DFT results

[revPBE] ordered Ta₀.₅Nb₀.₅N (space group Imm2): E_f = -1.21 eV/atom
[r²SCAN+D3(BJ)] LuOBiS₂ (space group P4/nmm): G_H = 31.27 GPa, aggregate Young's modulus Y (VRH) = 82.23 GPa, elastic stiffness c11 = 165.6 GPa, elastic stiffness c12 = 65.77 GPa, elastic stiffness c13 = 36.37 GPa, elastic stiffness c33 = 94.52 GPa
[DFT (PBEsol)] PbFeO₂ (space group P4/mmm): V/N = 13.7 A^3/atom
[PBE+D3(BJ)] TiSn₂Se₆ (space group P-3m1): lattice constant a = 3.736 Å, unit-cell edge length c = 17.79 Å, mass density = 5.859 g/cm^3, mean nearest-neighbour (NN) spacing = 2.666 Å
[DFT (PBEsol)] PbZr₃O₄H₆ (space group Fm-3m), under 12 GPa: lattice constant a = 10.32 Å, mass density = 6.661 g/cm^3, mean nearest-neighbour (NN) spacing = 2.046 Å
[PET-OMat-S+D3(BJ) (machine-learned potential)] BiSb₃Se₆ (space group R3m): V/N = 26.9 A^3/atom
[PBE+D3(BJ)] ordered Sn₀.₅Si₀.₅Se₂ (space group P-3m1): mass density = 5.514 g/cm^3, mean nearest-neighbour (NN) spacing = 2.604 Å, lattice constant a = 3.651 Å, unit-cell edge length c = 24.14 Å, average Si-site bond length (6 nearest neighbors) = 2.528 Å
[PET-OMat-S (machine-learned potential)] Ge5SiN8 (space group F-43m), -2% biaxial strain in the (001) plane: strain energy per atom = 10.81 meV atom⁻¹, avg. in-plane stress (+ = tension) = -9.051 GPa
[DFT (PBEsol)] InAl3N4 (space group P3m1), -1% biaxial strain in the (0001) plane: lattice constant a = 3.175 Å, unit-cell edge length c = 21.04 Å, mass density = 4.552 g/cm^3, mean nearest-neighbour (NN) spacing = 1.910 Å, d_min(Al–first shell) = 1.869 Å, maximum first-shell bond length around aluminum = 1.926 Å
[DFT (PBE)] Ni3Sn2Bi2 (space group Cm), at 6 GPa: V/N = 19.0 A^3/atom
[WC] rock-salt ZrN (space group Fm-3m): mean density of states in a window of roughly ±0.2 eV centred on E_F = 0.329 states/eV per atom, mean Fermi velocity ⟨v_F⟩ = 10.29 10⁵ m/s, G_H = 156.3 GPa, aggregate Young's modulus Y (VRH) = 391.4 GPa, elastic stiffness c11 = 576.1 GPa, elastic stiffness c12 = 106.5 GPa [observed: shear modulus = 153 GPa (rock salt, average shear modulus), Young's modulus = 510 GPa (fcc), C11 = 471 GPa (295 K, neutron scattering), C12 = 88 GPa (295 K, neutron scattering)]
[DFT-LDA] NbSeTe (space group P-6m2), P-6m2-ordered, unlike-pair fraction 35% (remark: doubtful): mean density of states in a window of roughly ±0.4 eV centred on E_F = 0.797 states/eV per atom
[hybrid DFT (HSE06)] CuP₂ (copper diphosphide) (space group P2₁/c), biaxial ε_∥ = +1%, (010) plane: theoretical band gap = 1.49 eV [observed: unstrained CuP2 (P21/c): band gap = 1.51 eV (optical absorption edge at room temperature)]
[DFT (PBE)] Ag2AuSn (space group Pm): mean density of states in a window of roughly ±0.2 eV centred on E_F = 0.286 states/eV per atom
[MACE-MPA-0 (machine-learned potential)] WMoCSi (space group P3m1): bulk modulus = 232 GPa
[DFT-LDA] Cd₃S₂Te (space group P3m1), biaxial ε_∥ = -1%, (0001) plane: V/N = 26.6 A^3/atom
[AM05] Pd₄Se (space group P-42₁c) (remark: doubtful: it includes the strain energy of another functional's geometry): E_f = -0.16 eV/atom
[BLYP] Ti (space group Im-3m): theoretical band gap = 0.00 eV [observed: band gap = 0 eV (β (bcc), metallic, no gap)]
[SevenNet-0 (machine-learned potential)] ordered Sn₀.₅Si₀.₅O₂ (space group P2₁) (remark: without LO-TO splitting): top zone-centre optical mode = 1073 cm⁻¹
[DFT (PBEsol)] ordered GaTe₀.₂₅Se₀.₂₅S₀.₅, free-standing 2D crystal (remark: doubtful): conduction band minimum below the vacuum level = 3.79 eV
[DFT (PBE)] CaHfPd₇Hg₃ (space group Pm): mean density of states in a window of roughly ±0.4 eV centred on E_F = 0.382 states/eV per atom
[DFT (r2SCAN)] ordered Ba₀.₅Sr₀.₅ZrO₃ (space group Amm2) (remark: doubtful: it includes the strain energy of another functional's geometry): E_f = -3.61 eV/atom
[HSE06@PBE] NaZnHBr₂ (space group Pmmm), under 5 GPa: theoretical band gap = 2.59 eV
[DFT (PBEsol)] YCuSe2 (space group P21/c), +3% biaxial strain in the (100) plane: lattice constant a = 6.252 Å, b-axis length = 7.442 Å, unit-cell edge length c = 7.187 Å, mass density = 6.192 g/cm^3, mean nearest-neighbour (NN) spacing = 2.528 Å, d_min(Se–first shell) = 2.404 Å [observed: unstrained YCuSe2 (trigonal, P-3): density = 5.57 g/cm³ (X-ray)]
[DFT (PBEsol)] KLaHfNbO₆ (space group F-43m): mean density of states in a window of roughly ±0.2 eV centred on E_F = 0.252 states/eV per atom
[DFT (PBEsol)] Na₄AgF₃Br₂ (space group Immm), ε_[010] = -1%, uniaxial: maximum first-shell bond length around bromine = 3.039 Å, strain averaged over the two transverse directions = 0.204 %
[SCAN] NbZrO₄ (space group P-4m2): mean density of states in a window of roughly ±0.2 eV centred on E_F = 0.650 states/eV per atom
[rigid-ion Morse (force field)] ordered Zr₀.₅Ti₀.₅O₂ (space group Cmmm), ε_[001] = +1.5%, uniaxial: strain energy per atom = 2.698 meV atom⁻¹, σ (uniaxial, tension positive) = 4.944 GPa
[DFT (r2SCAN)] 14H-silicon carbide, under 5 GPa: theoretical smallest valence-to-conduction band gap at the same k-point = 3.342 eV [observed: SiC (cubic, F-43m) at ambient pressure: smallest direct gap = 6.0 eV (300 K)]
[PBE+D3] HgZn₅S₄Se₂ (space group Cm), under biaxial strain of +1.5% in the (001) plane, other dimensions fixed: theoretical band gap = 1.08 eV
[DFT (PBEsol)] Mo3Si3C5 (space group Cm): E_f = 0.34 eV/atom
[PET-MAD-S 1.6 (machine-learned potential)] In3Ga2Al3P8 (space group Cm): V/N = 22.3 A^3/atom